Formula; Space group; Case; Method; Remark; Result; experiment
indium copper oxide (In₂CuO₄); P4/ncc; -; SevenNet-0 (machine-learned potential); not the ground state; mean atomic volume 13 A^3/atom; In2CuO4 (I4/mmm): volume = 13.51 Å³/atom (diffraction)
zirconium tantalum aluminum carbide (Zr₃Ta₂AlC₂); P3m1; -; SevenNet-0 (machine-learned potential); -; minimum optical phonon frequency ω_min at the Γ point (imaginary modes negative) 39.95 1/cm; -
W4Se5Te3; P3m1; -; rVV10; -; mean atomic volume 23 A^3/atom; -
TiMnRhPb; F-43m; -; HISS; -; "shear modulus (VRH average) 104.1 GPa; Hill Young's modulus EH 264.1 GPa; elastic modulus C11 305.2 GPa; elastic modulus C12 132.7 GPa; elastic modulus C44 118.0 GPa; Poisson's ratio (Hill) 0.269"; -
intermetallic YZn₃Ga₄; P4/mmm; -; PBEsol; without LO-TO splitting; highest phonon wavenumber at q = 0 (without LO–TO splitting) 270 1/cm; -
matlockite-type BaFCl; P4/nmm; under +2.4% shear between [001] and [110]; HSE12s; without LO-TO splitting; highest phonon wavenumber at q = 0 (without LO–TO splitting) 284 1/cm; -
Cd₃STe₂; C2; -; HSE06; -; calculated minimum direct band gap 0.886 eV; -
W₂Mo₂SeS₇; P1; -; GFN1-xTB (tight binding); doubtful: it relaxed to a cell whose proportions differ from the given one's by over 8%; "hole effective mass (harmonic mean over directions) 0.806 mₑ; shear modulus (VRH average) 33.47 GPa; Hill Young's modulus EH 83.95 GPa; max. Γ phonon freq. (computed cell) 422.6 1/cm; excess enthalpy over a mechanical mixture of Cm WMoSe₄ and Cm WMoS₄ -6.244 meV per atom; Poisson's ratio (Hill) 0.254"; -
CdO; Fm-3m; -1.5% biaxial strain in the (110) plane; HSE06; -; "calculated minimum direct band gap 2.257 eV; energy difference ΔE with respect to the unstrained lattice 4.052 meV per atom; mean biaxial stress (tension positive) -3.340 GPa"; CdO (Fm-3m): smallest direct gap = 2.29 eV (polycrystal, optical, degenerate n-type, annealed at 1000 C, Burstein-shifted, photocurrent spectroscopy)
Ge; R-3m; -; vdW-DF; doubtful; "density of states N(E) averaged over approximately EF ± 0.4 eV 0.645 states/eV per atom; max. Γ phonon freq. (computed cell) 137.0 1/cm"; -
zirconium tin oxide (ZrSnO₄); I-4m2; -; r2SCAN; doubtful: two programs disagree under PBEsol; κL,c(300 K) 11.97 W/m-K; -
R-phase BiFeO₃; -; (0001)-plane biaxial strain: -2%; LDA+U; -; net magnetic moment μ 0.0 μB per atom; BiFeO3 (perovskite): saturation moment per atom = 0.01 μB (in a saturating field, 5 K, weak ferromagnetism of canted antiferromagnet, epitaxial film, SQUID magnetometry)